Computed values

tetragonal silicon disulfide
functional: r²SCAN
net moment: 0.00 μB per atom

C3N3F3 [C2/c]
functional: r2SCAN+D4
net moment: 0.00 μB per atom

SrPdSn3 intermetallic [#107]
functional: r2SCAN+rVV10
net moment: 0.00 μB per atom

CoPtF6 [R-3]
functional: r2SCAN+U
net moment: 0.38 μB per atom

Ca9Cu2Zn4O14 (calcium copper zinc oxide) [#12]
functional: HSE
net moment: 0.00 μB per atom

NaCl-type ThGe
functional: r²SCAN
net moment: 0.00 μB per atom

Ba3ZnO4 (barium zinc oxide) [#167]
functional: r²SCAN
net moment: 0.00 μB per atom

Y5Al3C4 (yttrium aluminum carbide) [#12]
functional: r²SCAN
net moment: 0.00 μB per atom

Fe7Ge [R-3m]
functional: r²SCAN
net moment: 2.24 μB per atom

CuAlGeTe4 [#82]
functional: r²SCAN
net moment: 0.00 μB per atom

Bi14CrO24 (bismuth chromium oxide) [#1]
functional: HSE
net moment: 0.00 μB per atom

CuPt-ordered GaAlAs2 [R3m]
functional: r2SCAN+rVV10
net moment: 0.00 μB per atom

Y3FeAl3Si2 [P-62m]
functional: r²SCAN
net moment: 0.00 μB per atom

Ba2CaTeO6 [#225]
functional: r²SCAN
net moment: 0.00 μB per atom

MgIn [P4/mmm]
functional: r²SCAN
net moment: 0.00 μB per atom

TiFeCoSi (titanium iron cobalt silicide) [#216]
functional: r²SCAN
net moment: 0.00 μB per atom
observed: saturation moment per atom 0.3108 μB (magnetometry)

Ni5Si (nickel silicide) [#65]
functional: r2SCAN+rVV10
net moment: 0.31 μB per atom

CaYRh4 intermetallic [#216]
functional: r²SCAN
net moment: 0.00 μB per atom

Cu2InAlSeS3 [P1]
functional: r²SCAN
net moment: 0.00 μB per atom

GdCoAl4 intermetallic [#63]
functional: r²SCAN
net moment: 0.00 μB per atom

strontium zinc oxide [#62]
functional: r2SCANh
net moment: 0.00 μB per atom

Ba4B2ON4 [#64]
functional: r²SCAN
net moment: 0.00 μB per atom

Sr2MnSi2O7 melilite
functional: r²SCAN
net moment: 0.00 μB per atom

CsAuTe (cesium gold telluride) [#51]
functional: r2SCAN+rVV10
net moment: 0.00 μB per atom

SrSm3Mn4O12 (strontium samarium manganese oxide) [#6]
functional: r²SCAN
remark: 4f moments left out
net moment: 0.75 μB per atom

CuNbO3 (copper niobium oxide) [#12]
functional: r2SCANh
net moment: 0.00 μB per atom

Y6In3O (yttrium indium oxide) [#36]
functional: r²SCAN
net moment: 0.00 μB per atom

G-phase Zr6Co16Ge7
functional: r²SCAN
net moment: 0.00 μB per atom

CsCl-type magnesia
functional: r²SCAN
net moment: 0.00 μB per atom

BiInO4 (bismuth indium oxide) [#65]
functional: r2SCANh
net moment: 0.00 μB per atom

MnPd4Al3 [R-3m]
functional: r²SCAN
net moment: 0.55 μB per atom

AgMg2InTe4 (silver magnesium indium telluride) [#121]
functional: r²SCAN
net moment: 0.00 μB per atom